First-principles data

Within G₀W₀@r2SCAN, CuMn(CO3)2 in P-1 (start: r²SCAN) is found to have a G0W0 quasiparticle band gap (r2SCAN starting point) of 2.05 eV, a minimum direct quasiparticle gap within a single spin channel (G_0W_0, r²SCAN starting point) of 2.08 eV, an energy separation between spin-up and spin-down conduction band edges from one-shot GW on r2SCAN of 2.89 eV and an energy separation between the spin-up and spin-down valence band maxima in single-shot GW starting from r2SCAN of 1.13 eV. cubic perovskite SrMnO3 (start: r²SCAN) was studied in G₀W₀@r2SCAN, where its G0W0 quasiparticle band gap (r2SCAN starting point) equals 2.15 eV, its minimum direct quasiparticle gap within a single spin channel (G_0W_0, r²SCAN starting point) equals 2.24 eV, its energy separation between spin-up and spin-down conduction band edges from one-shot GW on r2SCAN equals 0.00 eV and its energy separation between the spin-up and spin-down valence band maxima in single-shot GW starting from r2SCAN equals 0.00 eV. Experimentally, SrMnO3 (4H hexagonal perovskite, P63/mmc) has a band gap of 2.5 eV (film, UV-Vis transmission). BaMn(CO3)2 in R-3 (start: r²SCAN) was studied in G₀W₀@r2SCAN, where its G0W0 quasiparticle band gap (r2SCAN starting point) equals 6.08 eV, its minimum direct quasiparticle gap within a single spin channel (G_0W_0, r²SCAN starting point) equals 6.08 eV, its energy separation between spin-up and spin-down conduction band edges from one-shot GW on r2SCAN equals 0.00 eV and its energy separation between the spin-up and spin-down valence band maxima in single-shot GW starting from r2SCAN equals 0.00 eV. Within G₀W₀@r2SCAN, FeCrRh2O6 in #146 (start: r²SCAN) is found to have a G0W0 quasiparticle band gap (r2SCAN starting point) of 1.58 eV, a minimum direct quasiparticle gap within a single spin channel (G_0W_0, r²SCAN starting point) of 1.70 eV, an energy separation between spin-up and spin-down conduction band edges from one-shot GW on r2SCAN of 0.85 eV and an energy separation between the spin-up and spin-down valence band maxima in single-shot GW starting from r2SCAN of 0.18 eV.